Simulation summary

| compound | symmetry | case | lab value | theory | remark | result |
|---|---|---|---|---|---|---|
| SrPbZrTiO6 | P4mm, #99 | - | - | DFT-PBEsol | - | lattice constant a 3.988 Å; lattice constant c 8.289 Å; density 6.674 g/cm³; mean distance to the nearest neighbour 2.082 Å; mean distance from Zr to its 5 nearest neighbours 2.034 Å |
| beta-GaSe | - | ultrathin sheet, 3L | - | LDA (VWN) | - | electron effective mass 0.12 m_e |
| NaLuS2 (11-20) surface | R-3m, #166 | film 3.8 angstroms in thickness | - | DFT-HSE06 | - | calculated smallest direct gap 4.144 eV |
| HfZrN2 | I41/amd | - | - | PET-OMat-S (machine-learned potential) | - | shear modulus (Hill average) 133.1 GPa; Young's modulus (Hill average) 337.7 GPa; elastic constant C11 501.2 GPa; elastic constant C12 116.6 GPa; elastic constant C13 114.1 GPa; elastic constant C33 501.8 GPa |
| Sn3Ge5CSi3 | P3m1, #156 | - | - | optB86b-vdW | - | density of states within about 0.4 eV of the Fermi level 0.101 states/eV per atom |
| GaAlO3 (10-11) surface | R-3, #148 | film 16.3 angstroms in thickness | GaAlO3 (alloy, R-3c): band gap 6.45 eV (film, XPS energy-loss onset) | HSE06@PBE | - | calculated band gap 4.31 eV |
| Ru3Ni | P-6m2, #187 | neutral Ru-on-Ni antisite (Ru_Ni), +1% biaxial strain in the (0001) plane, 36-atom supercell | - | DFT-r2SCAN | - | density of states within about 0.4 eV of the Fermi level 1.018 states/eV per atom |
| Zr4Co4BiSb3 | P-43m, #215 | - | - | DFT-PBE | - | electron effective mass 1.69 m_e |
| HfCr2 | P63/mmc | (10-10) surface, 4.3 Å film | - | DFT-PBEsol | - | work function 3.64 eV |
| Mg2CdZnO4 | Pm, #6 | Bi-on-Mg substitution (Bi_Mg) (site 2 of 2), 12.5% Bi substitution | - | DFT-PBEsol | - | lattice constant a 5.357 Å; lattice constant b 3.381 Å; lattice constant c 5.924 Å; mean distance from the doped site to its 4 nearest neighbours 2.260 Å; change in volume per atom 4.020 % |
| SrAl4 | I4/mmm | neutral N interstitial, 25-atom cell, Sr-rich | - | LAK | doubtful: it includes the strain energy of another functional's geometry | formation energy -0.88 eV |
| pyrite-type PdSb2 | - | - | - | DFT-PBE | - | density of states within about 0.4 eV of the Fermi level 0.348 states/eV per atom |